When rhombohedral Pt<sub>2</sub>CoIrSi<sub>8</sub> (#160) is calculated with r²SCAN+rVV10 (remark: doubtful: it includes the strain energy of another functional's geometry), the heat of formation is -0.47 eV/atom.
When tetragonal TiZrO<sub>4</sub> (#115) is calculated with GGA-PBEsol, the heat of formation is -3.24 eV/atom. In the lab, TiZrO4 (alloy, Pbcn) shows a formation enthalpy of -2024 kJ/mol (298 K, oxide-melt solution calorimetry).
When tetragonal Ru<sub>2</sub>Cu (#123) is calculated with SevenNet-l3i5 (machine-learned potential), the heat of formation is 0.94 eV/atom.
When rhombohedral LaGaO3 (R-3c) is calculated with LDA (remark: doubtful: it includes the strain energy of another functional's geometry), the heat of formation is -2.98 eV/atom.
We ran revPBE on ferroelectric LiTaO3 (R3c) (started as Cc) and found that its heat of formation is -2.54 eV/atom. In experiments on it, the formation enthalpy is -1416 kJ/mol (rhombohedral, powder, 298 K, oxide melt solution calorimetry with thermochemical cycle).
We ran vdW-DF2 on trigonal MgCd<sub>4</sub>ZnS<sub>6</sub> (#156) (remark: doubtful: it includes the strain energy of another functional's geometry) and found that its heat of formation is -0.99 eV/atom.
When tetragonal HfZrCu<sub>6</sub>B (#99) is calculated with vdW-DF-cx (remark: doubtful: it includes the strain energy of another functional's geometry), the heat of formation is -0.01 eV/atom.
When ScYGaN3 (C2/c) is calculated with PET-MAD-S 1.6 (machine-learned potential), the heat of formation is -1.36 eV/atom.
When BaV2Ta2O9 (Cmc21) is calculated with PBE+U, the heat of formation is -3.01 eV/atom.
We ran GGA-PBEsol on monoclinic Ge<sub>4</sub>HfSnO<sub>8</sub> (#10) and found that its heat of formation is -1.78 eV/atom.
We ran r²SCAN on monoclinic WHf<sub>2</sub>TiS<sub>5</sub>Se<sub>3</sub> (#6) (remark: doubtful: it includes the strain energy of another functional's geometry) and found that its heat of formation is -1.19 eV/atom.
When PbHgAsBr (R3m) is calculated with PET-OMAD-S (machine-learned potential), the heat of formation is -0.15 eV/atom.
When LiNbS2 (P-6m2) is calculated with LDA (remark: doubtful: it includes the strain energy of another functional's geometry), the heat of formation is -1.22 eV/atom.
We ran GGA-PBEsol on Na2FCl (P4/mmm) and found that its heat of formation is -2.15 eV/atom.
When cubic CoMo (#221) is calculated with GGA-PBE (remark: not the ground state), the heat of formation is 0.27 eV/atom.
We ran PET-OMAD-S (machine-learned potential) on TaSi3C4 (Cm) and found that its heat of formation is 0.32 eV/atom.
When wurtzite InN (P63mc) is calculated with r²SCAN+D3(BJ) (remark: doubtful: it includes the strain energy of another functional's geometry), the heat of formation is -0.13 eV/atom. Experiment gives it a formation enthalpy of -17 kJ/mol.
We ran GGA-PBE on rhombohedral Li<sub>2</sub>BiNbO<sub>6</sub> (#146) (remark: doubtful: it includes the strain energy of another functional's geometry) and found that its heat of formation is -1.81 eV/atom.
We ran PBE+D3(BJ) on tetragonal Ba<sub>3</sub>Sr<sub>2</sub>Bi<sub>3</sub> (#115) and found that its heat of formation is -0.67 eV/atom.
We ran MACE-MPA-0 (machine-learned potential) on monoclinic SnP<sub>2</sub> (#11) (remark: doubtful: it includes the strain energy of another functional's geometry) and found that its heat of formation is 0.14 eV/atom.
We ran GGA-PBEsol on trigonal Sc<sub>2</sub>O<sub>3</sub> (#164) and found that its heat of formation is -3.53 eV/atom. When Sc2O3 (Ia-3) is measured, the formation enthalpy is -455.4 kcal/mol (298 K).
When tetragonal In<sub>4</sub>GaPAs<sub>4</sub> (#119) is calculated with PET-OMAD-S (machine-learned potential), the heat of formation is -0.21 eV/atom.
When rhombohedral Sb<sub>2</sub>Ga<sub>3</sub>N<sub>5</sub> (#160) is calculated with r²SCAN+SOC (remark: doubtful: it includes the strain energy of another functional's geometry), the heat of formation is 0.03 eV/atom.
When orthorhombic BaSrHfTiO<sub>6</sub> (#25) is calculated with TPSS, the heat of formation is -3.32 eV/atom.